| compound | space group | system | theory | remark | calculated energy gap [eV] | experimental value |
|---|---|---|---|---|---|---|
| TiTaW6 | Pmmm | biaxial ε_∥ = +1.6%, (001) plane | AM05 | - | 0.00 | - |
| TaNbCN | P4/mmm | (100) plane strained biaxially by +2.4%, remaining dimensions unchanged | r²SCAN | - | 0.00 | - |
| Au2CoAl | P3m1 | at 2.5 GPa | LDA | - | 0.00 | - |
| MgNb2O6 | Pbcn | - | GGA-PBEsol | - | 3.65 | optical gap 4.2 eV (single crystal, 15 K, optical absorption edge) |
| ordered PtPdGe0.5Si1.5 | Pm | biaxial ε_∥ = -0.8%, (001) plane | vdW-DF-cx | - | 0.00 | - |
| Sc5InN6 | Cmmm | +1.5% shear strain between [100] and [001] | LDA | - | 0.24 | - |
| β-cristobalite silicon(IV) oxide | I-42d | - | HSE06@PBE | - | 7.54 | SiO2 (α-quartz, P3121): band gap 8.9 eV |
| Zr2TiO6 | P-3m1 | - | LAK | - | 2.47 | - |
| FeCO3 | R-3c | at 5 GPa | LDA | - | 0.00 | - |
| La2Mn2O3Se2 | I4/mmm | - | HSE03 | doubtful: the step to a band edge, which was taken from another method's bands, may not hold here | 2.27 | optical gap 1.56 eV (single crystal, dark exciton) |
| HfPt3S7Se | P3m1 | at 4.5 GPa | r2SCAN+rVV10 | - | 0.00 | - |
| Si2GeN4 | P2_1/m | - | HSE06@PBE | - | 5.40 | - |
| CsBaClI2 | P4/mmm | with the lattice vectors of CsPbClI2 | HSE06@PBE | - | 4.82 | - |
| MgIn2TiO6 | P4/mmm | - | r²SCAN | - | 0.00 | - |
| Mn3PtTe4 | C2/m | no spin | GGA-PBE | - | 0.00 | - |
| antifluorite K2Se | Fm-3m | - | PBE0@PBE | - | 3.91 | - |